DFT results

crystal	space group	system	method	remark	result	measured
VSn₂PtTe₈	P3m1	-	rev-vdW-DF2	-	mean atomic volume 28.4 Å^3/atom	-
P	R-3m	-	PET-OMAD-S+D3(BJ) (machine-learned potential)	-	mean atomic volume 19.3 Å^3/atom	P (Cmce): volume 19.03 Å³/atom (293 K, diffraction)
Mg3CuN	Pm-3m	-	r2SCAN	-	density of states within about 0.2 eV of the Fermi energy 0.274 states/eV per atom; Voigt–Reuss–Hill shear modulus 53.69 GPa; Young's modulus (Voigt–Reuss–Hill average) 132.6 GPa; elastic stiffness constant C11 152.5 GPa; elastic stiffness constant C12 48.86 GPa; elastic stiffness constant C44 54.96 GPa	-
CaGa₄O₇	C2/c	under uniaxial strain of +0.8% in the [100] direction	PBEsol	-	average electron effective mass 0.35 m_e	-
Zn₆NSbBi₂	Fm-3m	-	HSE06	doubtful: it includes the strain energy of another functional's geometry	formation energy 0.30 eV atom⁻¹	-
Sc6AsS4	Cmcm	-	HSEsol	-	computed bandgap energy 0.00 eV	-
SrAl₂O₄	P2₁/m	-	AM05	doubtful	average electron effective mass 0.43 m_e	-
Li₃Zn	Fm-3m	-	PBEsol	-	elastic stiffness constant C44 21.96 GPa; Poisson's ratio (Hill) 0.334	-
Li₃NbS₂Se₂	Cmm2	+1.6% (100) biaxial strain	PBEsol	doubtful	direction-averaged hole mass mh (harmonic mean) 1.780 m_e	-
CoNi2Ga	P4/mmm	-1% biaxial strain in the (001) plane	AM05	-	computed bandgap energy 0.00 eV	-
FeCoMn	Pnma	under uniaxial strain of +1% in the [010] direction	HSE12s	-	mean atomic volume 10.3 Å^3/atom	-
SrAuGe₂	Cmcm	-	r2SCAN	-	mean atomic volume 23.0 Å^3/atom	-
SnPtS₂Te₂	Imm2	under uniaxial strain of -2% in the [010] direction	HSE06	doubtful	computed bandgap energy 0.28 eV	-
Ca₃Fe₂O₅Br₂	I4/mmm	-	PBEsol	doubtful: two programs disagree under PBEsol	density of states within about 0.4 eV of the Fermi energy 0.418 states/eV per atom	-
ordered Sn₀.₂₅Ge₀.₁₂₅Si₀.₆₂₅	Amm2	-	PET-MAD-S 1.6 (machine-learned potential)	-	bulk elastic modulus 70 GPa	-
C₄H₆O₂	P2₁/c	-	HSE06+D3	doubtful	average electron effective mass 5.61 m_e	-